Sb2SeTe2 (P21/m, #11) by r2SCAN → mean atomic volume 32.8 Å^3/atom [experimental value: Sb2SeTe2 (R-3m): volume = 30.32 Å³/atom (302 K, diffraction)]